DFT results

The (11-20) surface of LaY3Rh3PtSbTe3 (space group R3m) was studied in r2SCAN+rVV10, where its ionization potential equals 3.44 eV. Within HSE, stannite Ag<sub>2</sub>ZnSnS<sub>4</sub> is found to have a lattice thermal conductivity in its best direction at 300 K by the Boltzmann equation in HSE06 of 2.30 W/(m K). Within r2SCAN+rVV10, MgSi<sub>2</sub>As<sub>2</sub>Br<sub>2</sub> (space group R-3m, No. 166) (temperature: 300) is found to have a lattice thermal conductivity in r2SCAN with dispersion forces at 300 K in the best direction of 29.0 W/(m K), a mean lattice thermal conductivity with one isotope of each element at 300 K by the Boltzmann equation in r2SCAN of 20.04 W/(m K), a share of the heat-carrying phonons' scattering that is by four-phonon collisions at 300 K by the Boltzmann equation in r2SCAN of 16.0 %, a free path beyond which half of the heat is carried at 300 K by the Boltzmann equation in r2SCAN of 91.2 nm, a lattice thermal conductivity along a at 300 K by the Boltzmann equation in r2SCAN of 29.04 W/(m K) and a lattice thermal conductivity along b at 300 K by the Boltzmann equation in r2SCAN of 29.04 W/(m K). Within HSE, La<sub>2</sub>Y<sub>2</sub>Hf<sub>3</sub>O<sub>12</sub> (space group P-1, No. 2) is found to have a computed least direct gap of 6.00 eV, a density of 7.42 g/cm³ and an energy above competing phases of 44 meV/atom. TaW<sub>3</sub>C<sub>4</sub> (space group P-6m2, No. 187) was studied in Meep, on r2SCAN, where its wire-grid extinction ratio at 365 nm equals 48.7 dB and its wire-grid transmittance at 365 nm equals 57 %. Within r²SCAN, the (11-20) face of SrFe<sub>4</sub>O<sub>7</sub> (space group P312, No. 149) is found to have a surface energy of 0.98 J/m2. Fe<sub>2</sub>RuTe<sub>3</sub>Se<sub>3</sub> (space group Pmn2<sub>1</sub>, No. 31) was studied in r2SCAN+rVV10, where its density equals 7.96 g/cm³, its energy above competing phases equals 76 meV/atom and its cohesive energy equals 3.84 eV/atom. In experiments on Si3N4 (P31c), the optical gap is 5.6 eV (powder, diffuse reflectance edge). alpha-Si<sub>3</sub>N<sub>4</sub> was studied in G0W0 with the Bethe-Salpeter equation (from r2SCAN), where its computed optical gap by G0W0 and the Bethe-Salpeter equation equals 6.37 eV, its energy of the lowest direct exciton by G0W0 and the Bethe-Salpeter equation equals 6.44 eV and its computed binding energy of the exciton that the optical gap counts equals 0.64 eV. Within r²SCAN, Fe2Ga3N5 (space group Cmc21) (temperature: 300) is found to have a share of the heat-carrying phonons' scattering that is by four-phonon collisions at 300 K by the Boltzmann equation in r2SCAN of 14.3 % and a free path beyond which half of the heat is carried at 300 K by the Boltzmann equation in r2SCAN of 229.7 nm. BeSc<sub>2</sub>Se<sub>4</sub> (space group Pnma, No. 62) was studied in r²SCAN, where its shear modulus equals 35 GPa and its Young's modulus equals 90 GPa. Within r2SCAN+rVV10, TlPb2Br5 (space group I4/mcm) is found to have a magnetic moment of 0.00 μB/atom. Within r²SCAN, LaTa2O5N (space group P21) is found to have a density of 8.37 g/cm³, an energy above competing phases of 26 meV/atom and a cohesive energy of 7.36 eV/atom. Heusler ScNi<sub>2</sub>Sn was studied in r²SCAN, where its formation energy equals -0.53 eV/atom. Within DD-RSH-CAM with spin-orbit coupling, ordered SrSnV<sub>2</sub>W<sub>0.5</sub>Mo<sub>0.5</sub>O<sub>11</sub> (space group P1, No. 1) is found to have a computed excess of the least direct gap over the band gap by DD-RSH-CAM of 0.08 eV. As measured, PbO (P4/nmm) has a band gap of 1.9 eV (tetragonal alpha-PbO, optical measurement). tetragonal PbO was studied in HSE, where its computed band gap equals 1.96 eV. The (10-13) surface of WMoSe2S2 (space group P-6m2) was studied in r2SCAN+rVV10 (remark: may be polar), where its surface energy equals 1.21 J/m2.